Calculated properties

crystal, space group, system, functional, result, measured
cubic Mn4C, "Pm-3m, #221", -, "r2SCAN+DMFT at 600 K with a fixed double counting, paramagnetic, with an assumed rate for phonons", resistivity at 600 K by DMFT 203 μΩ cm; paramagnet's Seebeck coefficient at 600 K by DMFT -1 μV/K, -
Y4Zr3O12, P-1, -, r2SCAN+rVV10, density 5.46 g/cm³; energy above competing phases -11 meV/atom; cohesive energy 7.56 eV/atom, -
beta-NbON, -, -, r²SCAN, density 6.35 g/cm³; energy above competing phases -68 meV/atom; cohesive energy 6.68 eV/atom, -
orthorhombic AlYGeO5, "Pbam, #55", -, "r2SCAN with independent particles and HSE06's gap, at 589 nm", "birefringence at 589 nm, if that lies below the direct gap 0.023", -
orthorhombic Ti3CN2, "Immm, #71", -, "r2SCAN, harmonic", "lowest optical phonon at Γ (negative if imaginary) by r2SCAN 241 cm⁻¹; highest phonon at Γ without the LO shift by r2SCAN 658 cm⁻¹; lowest phonon among the waves that double the cell (negative if imaginary) by r2SCAN 145 cm⁻¹; most imaginary phonon (negative, or 0 if there is none) by r2SCAN 0 cm⁻¹; top of the phonon spectrum by r2SCAN 697 cm⁻¹; mean phonon frequency by r2SCAN 414 cm⁻¹", -
tetragonal Mg8Ca, "I4/mmm, #139", -, r²SCAN, density 1.77 g/cm³; energy above competing phases 41 meV/atom; cohesive energy 1.76 eV/atom; states at Fermi level 0.47 per eV per atom, -
trigonal Al2GaP3, "P3m1, #156", (11-22) face, r²SCAN, surface energy 1.20 J/m², -
CaZn2N2, P-3m1, -, HSE06, theoretical least direct gap 1.94 eV, "band gap = 1.92 eV (trigonal, isostructural to CaMg2N2, ceramic, 300 K, photoluminescence)"
monoclinic ZnCu2GeTe2S2, "C2, #5", -, "AMSET without the carriers' screening of phonons (r2SCAN's bands fitted to HSE06's, with spin-orbit coupling)", mobility of electrons at 300 K by AMSET 938 cm²/(V s); peak power factor with electrons at 300 K by AMSET 14.4 μW/(cm K²); Seebeck coefficient with 10¹⁹ electrons per cm³ at 300 K by AMSET -158 μV/K; peak figure of merit with electrons at 300 K for an assumed lattice 0.29; mobility of electrons at 300 K by AMSET along the second-best axis 993 cm²/(V s); rate at which polar phonons scatter electrons in the pure crystal at 300 K 9.2 per ps, -
orthorhombic Lu2Ba2O5, "Ima2, #46", -, DD-r2SCANH with spin-orbit coupling, theoretical band gap 4.79 eV, -
rhombohedral IrFe3Zr2, "R-3m, #166", -, r²SCAN, shear modulus 83 GPa; Young's modulus 213 GPa, -
monoclinic Tl4Mg7La3, "C2/m, #12", (001) face, r²SCAN, surface energy 0.85 J/m², -
rhombohedral In4HgP4S, "R3m, #160", -, r2SCAN+rVV10, theoretical Kane energy of the transition across the least direct gap 6.04 eV, -
Ca3Al2O6, R3, -, PBE0, formation energy -3.08 eV per atom, "Ca3Al2O6 (Pa-3): formation enthalpy = -3.38 eV/atom (298 K, thermochemical tables)"
Mg7Ga4, P-6m2, -, r²SCAN, density 3.39 g/cm³; energy above competing phases 12 meV/atom; cohesive energy 2.27 eV/atom; states at Fermi level 0.28 per eV per atom, -
tetragonal CaLi2SiS4, "I-42m, #121", -, r²SCAN, "largest coupling of a longitudinal thickness vibration 0.3 %; largest longitudinal piezoelectric strain coefficient 3.3 pC/N; largest longitudinal piezoelectric stress coefficient 0.15 C/m²; largest transverse coefficient e31,f of a clamped film 0.53 C/m²; largest longitudinal piezoelectric voltage coefficient 31.7 mV m/N; largest harvesting figure e31,f²/ε 2.6 GPa", -